First-principles data

At the B3PW91 level, orthorhombic Ca4TeSF4 (Cmmm) shows a computed smallest direct gap of 4.036 eV and a median energy of the optical transitions of 7.279 eV.
At the ωB97X level, trigonal HgCd3S3Te (P3m1) shows a computed smallest direct gap of 4.329 eV.
According to SOGGA11-X, trigonal InAl5As3Sb3 (P3m1) has a computed smallest direct gap of 2.647 eV.
According to GW (G0W0 from HSE06), tetragonal Sc2MoO6 (I-42m) has a computed smallest direct gap of 5.605 eV.
According to HSE06, C2H8MgN2O4Te2 (P21/c) (at 8 GPa) has a computed smallest direct gap of 3.002 eV.
According to RS-DDH, CsAlS2 (C2/c) has a computed smallest direct gap of 5.487 eV.
At the DD-r²SCANH level, monoclinic C2H6Cl2SO (P2_1) (P = 6 GPa) shows a computed smallest direct gap of 4.657 eV.
According to HSE06, monoclinic Cu2MgSnS2Se2 (C2) has a computed smallest direct gap of 1.239 eV.
According to LDA, trigonal TlSnSbBr6 (P312) has a computed smallest direct gap of 1.953 eV.
According to HSE06, tetragonal Lu2InGa2N5 (I4mm) has a computed smallest direct gap of 1.570 eV and a median energy of the optical transitions of 6.532 eV.
According to HSE06, tetragonal CuTaF6 (P4_2/mcm) has a computed smallest direct gap of 3.800 eV, a shear modulus (Hill average) of 5.76 GPa, a Young's modulus (Hill average) of 16.37 GPa, an elastic constant C11 of 61.58 GPa, an elastic constant C12 of 22.46 GPa and an elastic constant C13 of 22.96 GPa.
At the HSE06 level, trigonal CaAg2S2 (P-3m1) shows a computed smallest direct gap of 1.868 eV, a hole mass (harmonic mean over directions) of 0.469 m_e and a median energy of the optical transitions of 6.632 eV.
At the HSE06 level, monoclinic Ga2Al8P4Sb5As (C2) shows a computed smallest direct gap of 1.406 eV.
According to evGW@r²SCAN, Ga2Te5 (Cmc21) (+1.6% uniaxial strain along [100]) has a computed smallest direct gap of 1.538 eV. When Ga2Te5 (I4/m) is measured, the smallest direct gap is 1.36 eV (film, optical absorption corrected for scattering).
At the HSE06 level, tetragonal Ba4BiTe2Br (I4/mmm) shows a computed smallest direct gap of 1.139 eV, a shear modulus (Hill average) of 15.79 GPa, a Young's modulus (Hill average) of 39.51 GPa, an elastic constant C11 of 67.04 GPa, an elastic constant C12 of 8.59 GPa and an elastic constant C13 of 8.77 GPa.
At the r2SCAN level, rhombohedral SrB2PtO6 (R-3) (-3.6% biaxial (0001) strain at constant perpendicular cell length) shows a computed smallest direct gap of 3.120 eV.